Task: estimate the r2SCAN+rVV10 result for SnSe (P21/m, No. 11).
Answer: calculated E_gap 0.4 eV
In experiments on SnSe (orthorhombic GeS type, Pnma), the band gap is 0.9 eV.